As measured, BaSi2 (P-3m1) has a volume of 25.20 Å³/atom (diffraction). At the DFT-r2SCAN level, tetragonal BaSi2 (I4_1/amd) shows a cell volume per atom of 26 Å³/atom.

At the DFT-r2SCAN level, triclinic Zr6MnY17O36 (P1) shows a cell volume per atom of 14 Å³/atom.